PBEsol gives the Hf-Ta-W compound Hf2TaW6 in C2/m a mean atomic volume of 16.7 Å^3/atom. PBEsol predicts that platinum nickel silicide (PtNi2Si4) in R-3m has a minimum optical phonon frequency ω_min at the Γ point (imaginary modes negative) of 74.46 cm^-1. PBEsol gives BeHg2SSe2 in Cmc21 a mean atomic volume of 22.9 Å^3/atom. MS-PBEl predicts that the Li-Cu compound Li7Cu in Cmmm (remark: doubtful: it includes the strain energy of another functional's geometry) has a ΔH_f of 0.01 eV atom⁻¹. MACE-MPA-0 (machine-learned potential) gives Re3S4Te4Ti in R3m a mean atomic volume of 22.3 Å^3/atom. In the lab, unstrained Rb2FeF5 (Pnma) shows an ordered moment of 3.5 μB (for Fe, extrapolated to 0 K). HSE06 gives rubidium iron fluoride (Rb2FeF5) in P4/mmm (+3% uniaxial strain along [001], other dimensions held) a largest local magnetic moment (spin contribution) of 4.320 Bohr magnetons, an E_strain of 4.323 meV atom⁻¹ and a σ_uniaxial (tensile > 0) of 2.516 GPa. HSE06 predicts that magnesium cadmium zinc sulfide (MgCd2Zn3S6) in P3m1 (+1% biaxial strain in the (11-20) plane) has a mean atomic volume of 22.4 Å^3/atom. HSE06 gives ordered Sn0.25Ge0.75 in P-4m2 (remark: doubtful: it includes the strain energy of another functional's geometry) a ΔH_f of 0.05 eV atom⁻¹. PBEsol gives scandium bismuth oxide (ScBiO3) in Cc (at 10 GPa) a maximum distance from Sc to its first-shell neighbors of 2.084 Å and a volume change of -8.034 %. SCAN gives Ca3Sb2P in P-62m (remark: doubtful: it includes the strain energy of another functional's geometry) a ΔH_f of -1.07 eV atom⁻¹. HSE06 predicts that K5AgO2Po in P4/mmm has a calculated E_g (direct) of 2.507 eV, a harmonic average of the effective mass of holes over crystal directions of 1.046 m₀, a Hill shear modulus of 10.27 GPa, a Hill-averaged Young's modulus of 26.71 GPa, an elastic modulus C11 of 39.72 GPa and an elastic modulus C12 of 8.99 GPa. MS2 predicts that potassium barium antimonide (KBaSb) in P-62m has a mean atomic volume of 40.7 Å^3/atom. In experiments on UMn2Ge2 (I4/mmm), the saturation moment per atom is 1.23 μB (single crystal, pulsed-field magnetisation along the easy c axis). PBEsol+SOC gives uranium manganese germanide (UMn2Ge2) in I4/mmm (remark: doubtful: the run may have ended in a false, metastable or unconverged electronic or spin state) a net spin moment of 1.03 μB per atom. r2SCAN gives Ba3Ga2O6 in I4/mmm a mean atomic volume of 15.5 Å^3/atom. r2SCAN predicts that the Ti-Pd-Zn compound TiPdZn6 in C2/m has a ΔH_f of -0.19 eV atom⁻¹. PET-OMat-S (machine-learned potential) predicts that BaZnGa2Ge in C2 has a Hill shear modulus of 22.97 GPa, a Hill-averaged Young's modulus of 59.07 GPa, a highest phonon frequency at q = 0 for the cell used in the calculation of 193.3 cm^-1, an E − E(I-4m2 ordering) of 3.655 meV atom⁻¹, a Poisson's ratio (Voigt–Reuss–Hill average) of 0.286 and a polycrystalline longitudinal sound velocity of 3.585 km/s. WC gives CrMnIrNi in Pmmm (remark: not the ground state; doubtful) a mean atomic volume of 11.6 Å^3/atom. HSE06 gives cesium chromium telluride (CsCrTe2) in R3m (at 0.5 GPa) a calculated electronic band gap of 1.04 eV. optB88-vdW predicts that calcium scandium antimonide (CaScSb2) in I4/mmm has a near-Fermi-level density of states (DOS, window half-width ≈ 0.2 eV) of 0.796 states/eV per atom. PBEsol predicts that MoCo2Al in Fm-3m has an elastic modulus C44 of 129.8 GPa, a largest local magnetic moment (spin contribution) of 1.053 Bohr magnetons and a Poisson's ratio (Voigt–Reuss–Hill average) of 0.358. rVV10 predicts that titanium zirconium molybdenum sulfide (Ti2ZrMoS8) in P2/m has a net spin moment of 0.07 μB per atom. r2SCAN gives ordered Hf0.5Ti0.5Si2 in F222 (+2.4% biaxial strain in the (001) plane) a lattice parameter a of 5.030 Å, a unit-cell parameter b of 8.624 Å, a unit-cell edge length c of 8.656 Å, a mass per unit volume of 5.991 g/cc, a mean nearest-neighbour distance of 2.586 Å and a min. Si–1NN distance of 2.565 Å. mBJ predicts that F6NO2Ta in C2/m has a calculated electronic band gap of 4.74 eV. HSE06 predicts that PbHg3Te4 in Pm (remark: doubtful: a label or description may not fit the structure that was computed) has a near-Fermi-level density of states (DOS, window half-width ≈ 0.4 eV) of 0.170 states/eV per atom. HSEsol gives 1T-Se2V a calculated electronic band gap of 0.00 eV. When FeSi2 (P4/mmm) is measured, the volume is 12.47 Å³/atom (diffraction). r2SCAN+rVV10 predicts that iron silicide (FeSi2) in I4/mmm has a mean atomic volume of 11.9 Å^3/atom. WC predicts that L12 Pd3V has a net spin moment of 0.32 μB per atom. PBEsol gives iron platinum boride (Fe2PtB2) in P4/mbm a ΔH_f of -0.23 eV atom⁻¹. PET-OMAD-S (machine-learned potential) predicts that Ga3B3As4Sb2 in P3m1 has a bulk modulus B_0 of 83 GPa. HSE06 predicts that spinel GeNi2O4 has a ΔH_f of -1.65 eV atom⁻¹. PBEsol gives La4Fe4AlGa in C2 a ΔH_f of -0.07 eV atom⁻¹. Experimentally, CuPd (Pm-3m) has a formation enthalpy of -25.3 kJ/mol, or -0.131 eV/atom. HSE06 predicts that B2 CuPd in Pm-3m (remark: doubtful: it includes the strain energy of another functional's geometry) has a ΔH_f of -0.21 eV atom⁻¹.